Computed values

Cs2CoF6 (space group Fm-3m)
functional: DFT-HSE06
remark: doubtful: the run may have ended in a false, metastable or unconverged electronic or spin state
volume: 21.0 Å^3/atom
lab value: volume = 19.68 Å³/atom (diffraction)

Sr2CAs2ClBr (space group Cm)
functional: DFT-HSE06
first-shell ⟨d⟩ at the As site: 1.749 Å

Mo₂BGe (space group P6₃/mmc, No. 194)
functional: PBEsol+DMFT
calculated Eg: 0.00 eV

ordered In₀.₅Al₀.₅P₀.₃₇₅As₀.₆₂₅ (space group Cm, No. 8)
functional: PBE0
volume: 24.4 Å^3/atom

Tl₂CaF₄ (space group I4/mmm, No. 139)
functional: DFT-HSE06
calculated minimum direct band gap: 5.177 eV

PdGe₂TeS₄Se (space group P1, No. 1), on the lattice of PdPt2TeS4Se
functional: HLE17
density of states within about 0.2 eV of the Fermi energy: 0.199 states/eV per atom

C₄Te₆ (space group P2₁/c, No. 14)
functional: GW (G₀W₀@HSE06)
calculated minimum direct band gap: 1.215 eV

Pd₂HfGe₂ (space group I4/mmm, No. 139)
functional: DFT-PBEsol
density of states within about 0.2 eV of the Fermi energy: 0.519 states/eV per atom

1T-chromium diselenide
functional: HLE17
density of states within about 0.2 eV of the Fermi energy: 0.497 states/eV per atom
mean magnitude of the group velocity on the Fermi surface: 4.730 10⁵ m/s
spin polarization P close to the Fermi level: 41.22 %
largest local spin magnetic moment μ_spin: 3.319 μB

Mg₂CdSe₂Te (space group Cmc2₁, No. 36), -3% uniaxial strain along [100], other dimensions held
functional: DFT-HSE06
calculated Eg: 2.78 eV

yttrium oxyselenide (Y₂O₂Se) (space group P3̄m1, No. 164), +1.2% biaxial strain in the (0001) plane
functional: EV93
calculated minimum direct band gap: 3.209 eV

AlInGa4P2As4 (space group C222)
functional: PET-OMat-S+D3(BJ) (machine-learned potential)
volume: 22.8 Å^3/atom

Ge2Te2SSe (space group Cm)
functional: HSE06+D3(BJ)
ΔHf: -0.13 eV/atom

YPtZnAl₂ (space group I4mm, No. 107)
functional: PET-MAD-S 1.6 (machine-learned potential)
stiffness matrix element C44: 42.35 GPa
isotropic Poisson ratio (VRH): 0.365
polycrystalline P-wave velocity: 4.305 km s⁻¹
polycrystalline transverse sound velocity: 1.984 km s⁻¹
Debye temperature (elastic): 252.2 K

Na₂TlPSe₄ (space group I4̄2m, No. 121)
functional: evGW0@r²SCAN
calculated minimum direct band gap: 3.499 eV

In₄BiP₃ (space group P4̄3m, No. 215)
functional: DFT-r2SCAN
theoretical density: 5.528 g/cm³
avg. NN distance rNN: 2.626 Å
unit cell dimension a: 6.115 Å
mean bond length at the P site for 4-fold coordination: 2.600 Å
mean bond length at the Bi site for 4-fold coordination: 2.802 Å

Sc₂B₂O₄SeS (space group Cm, No. 8)
functional: r²SCAN+D3(BJ)
remark: doubtful
orientationally averaged effective hole mass (harmonic average): 0.808 m₀

ordered Sr₀.₂₅Ca₀.₇₅Se₂ (space group P2, No. 3)
functional: DFT-r2SCAN
ΔE_mix vs. C2/c SrSe₂ and C2/c CaSe₂: 4.059 meV atom⁻¹

Nb₅Fe (space group P4/mmm, No. 123)
functional: HSEsol
calculated Eg: 0.00 eV

Ga₃Al₂N₂Sb₃ (space group I4̄m2, No. 119)
functional: DFT-HSE06
calculated Eg: 0.00 eV

PbGe₇ (space group I4̄2m, No. 121)
functional: DFT-r2SCAN
density of states within about 0.2 eV of the Fermi energy: 0.022 states/eV per atom

Y5Ag (space group P4/mmm)
functional: DFT-PBEsol
ΔHf: -0.08 eV/atom

Pd5SnAs (space group P4/mmm)
functional: DFT-PBEsol
density of states within about 0.2 eV of the Fermi energy: 0.480 states/eV per atom
isotropic shear modulus μ (Hill approximation): 46.93 GPa
polycrystalline Young's modulus (Hill): 129.1 GPa
stiffness matrix element C11: 223.2 GPa
stiffness matrix element C12: 154.1 GPa
stiffness matrix element C13: 144.9 GPa

LuPdCuSn (space group F4̄3m, No. 216)
functional: PET-MAD-S 1.6 (machine-learned potential)
lowest zone-centre optic mode frequency (negative when imaginary): 92.71 cm^-1